ZnAlReO3N [P-4m2] by r2SCAN => calculated band gap 1.92 eV
orthorhombic CaTe2O5 [Pbcn] by r2SCAN => net magnetic moment 0.00 μB/atom
tetragonal V6CN [P4_2nm] by r2SCAN => density 5.95 g/cm³, cohesive energy 5.60 eV/atom, states at Fermi level 0.933 per eV per atom
tetragonal La2Pt6Si (113) [P4mm] by LDA => surface energy 1.52 J/m2
trigonal Li2Pt2Ti2O9 [P-3c1] by r2SCAN (remark: with most of the surface rearranged) => elongation of the equilibrium shape 1, flatness of the equilibrium shape 1.02, mean surface energy of the equilibrium shape 1.37 J/m², formation energy of a 5 nm particle -1.895 eV per atom, sphericity of the equilibrium shape 0.95, share of the equilibrium shape on {0001} 0.0 %
CsLaF4 [Pnma] by r2SCAN => formation energy -3.99 eV/atom
orthorhombic V2O5 [Pnma] by r2SCAN+U+rVV10 => volume 12.2 Å³/atom; vs lab value: V2O5 (Pmmn): volume 12.80 Å³/atom (292 K, diffraction)
Ge2V2O7 [C2/c], (100) surface by r2SCAN+U => surface energy 0.84 J/m2
triclinic Sr7Ag24BeF48 [P1] by r2SCAN => formation energy -2.06 eV/atom
hexagonal Ga2Nb5N4 [P-6m2] by r2SCAN => density 7.94 g/cm³, energy above competing phases 77 meV/atom, cohesive energy 6.17 eV/atom, states at Fermi level 0.35 per eV per atom
L10 FePd by r2SCAN => density 9.84 g/cm³, energy above competing phases 3 meV/atom, cohesive energy 4.50 eV/atom, states at Fermi level 0.61 per eV per atom
CaYNiTaO6 [P21] by r2SCAN+U => net magnetic moment 0.00 μB/atom
monazite-type BiPO4 by r2SCAN => electronic permittivity by r2SCAN 4.18
rhombohedral ordered Hf0.5Ti0.5O2 [R3] by r2SCAN => volume 11.9 Å³/atom
hexagonal Sc4TaC4Br [P6_3/mmc] by r2SCAN => density 5.83 g/cm³, energy above competing phases 42 meV/atom, cohesive energy 6.51 eV/atom, states at Fermi level 0.15 per eV per atom
tetragonal BaCoGa6 (102) [P4/mmm] by r2SCAN => surface energy 0.88 J/m2
tetragonal MgPt2Sn3 (112) [I-42d] by PBEsol => surface energy 0.82 J/m2
Cs2Cd2O3 [P21/c], interstitial O by SCAN => change of the cell's net moment with one O atom added 0.00 μB
trigonal Sn5As6 [P-3m1] by r2SCAN => volume 26.2 Å³/atom
monoclinic SrCdB8O14 [Pm] by r2SCAN => shear modulus 120 GPa, Young's modulus 281 GPa
orthorhombic GaO [Pnnm] by rev-vdW-DF2 => formation energy -1.64 eV/atom
Fe2RhPt2Al [P2/m], (111) surface by r2SCAN => work function 4.89 eV
hexagonal ordered Rb0.5Na0.5LuO2 [P-6m2] by r2SCAN => shear modulus 50 GPa, Young's modulus 128 GPa
tetragonal ordered Mg0.5Cd0.5Se (100) [P-4m2], against: water by r2SCAN+rVV10 (remark: from the mean of two faces 0.3 eV apart) => semilocal ionisation energy 6.27 eV, semilocal electron affinity 4.14 eV